Computed values

Q: What does vdW-DF3-opt2 give for AlB2-type NbB2 (remark: without LO-TO splitting)?
A: The maximum zone-center phonon frequency (no LO-TO splitting) is 793 cm^-1.

Q: What does HISS give for LaAlSeS [Pm, #6] (remark: without LO-TO splitting)?
A: The maximum zone-center phonon frequency (no LO-TO splitting) is 342 cm^-1.

Task: estimate the PBEsol result for Cu2CdCl4 [P-42m, #111] (cell parameters taken from Cu2ZnCl4) (remark: without LO-TO splitting).
Answer: maximum zone-center phonon frequency (no LO-TO splitting) 292 cm^-1

Task: estimate the PBEsol result for PbSiP2 [I-42d, #122] (cell parameters taken from CdSiP2) (remark: without LO-TO splitting).
Answer: maximum zone-center phonon frequency (no LO-TO splitting) 573 cm^-1

Q: What does PBEsol give for palmierite-type Ba3Nb2O8 (biaxially strained by -2% in the (10-10) plane) (remark: without LO-TO splitting)?
A: The maximum zone-center phonon frequency (no LO-TO splitting) is 864 cm^-1.

Q: What does PBEsol give for V6Mo [R-3, #148] (biaxially strained by +3% in the (0001) plane) (remark: without LO-TO splitting)?
A: The maximum zone-center phonon frequency (no LO-TO splitting) is 249 cm^-1.

Q: What does PBEsol give for SrAuSb [P-6m2, #187] (+0.8% strain applied along the [11-20] axis) (remark: without LO-TO splitting)?
A: The maximum zone-center phonon frequency (no LO-TO splitting) is 156 cm^-1.

Q: What does MACE-MPA-0 (machine-learned potential) give for RuAg4 [R-3m] (remark: without LO-TO splitting)?
A: The maximum zone-center phonon frequency (no LO-TO splitting) is 153 cm^-1.

Q: What does r2SCAN+rVV10 give for SiC [P-6m2, #187] (remark: without LO-TO splitting)?
A: The maximum zone-center phonon frequency (no LO-TO splitting) is 1025 cm^-1.
In the lab, SiC (3-layer polytype, F-43m) shows a highest zone-centre phonon of 795 cm⁻¹ (Raman).

Q: What does PBEsol give for BaSrCdCl6 [Imm2, #44] (remark: without LO-TO splitting)?
A: The maximum zone-center phonon frequency (no LO-TO splitting) is 221 cm^-1.

Q: What does BEEF-vdW give for VAu [P4/nmm, #129] (at a pressure of 16 GPa) (remark: doubtful: the cells may be in different spin or electronic states, so their differences needn't come from the stated change; without LO-TO splitting)?
A: The maximum zone-center phonon frequency (no LO-TO splitting) is 230 cm^-1.

Task: estimate the HISS result for MnCuZn6 [P4/mmm] (remark: without LO-TO splitting).
Answer: maximum zone-center phonon frequency (no LO-TO splitting) 212 cm^-1

Q: What does AM05 give for TiNbVW [F-43m, #216] (remark: without LO-TO splitting)?
A: The maximum zone-center phonon frequency (no LO-TO splitting) is 248 cm^-1.

Q: What does HSE06 give for ordered Mg0.5Hg0.5Se [I-42d, #122] (+2% uniaxial deformation along [001], cell otherwise fixed) (remark: without LO-TO splitting)?
A: The maximum zone-center phonon frequency (no LO-TO splitting) is 278 cm^-1.

Q: What does PET-OMAD-S+D3(BJ) (machine-learned potential) give for CdCN2 [I-42d, #122] (biaxially strained by -0.75% in the (100) plane) (remark: without LO-TO splitting)?
A: The maximum zone-center phonon frequency (no LO-TO splitting) is 2079 cm^-1.

Q: What does HSE06 give for CuTe [P42/mnm, #136] (remark: without LO-TO splitting)?
A: The maximum zone-center phonon frequency (no LO-TO splitting) is 205 cm^-1.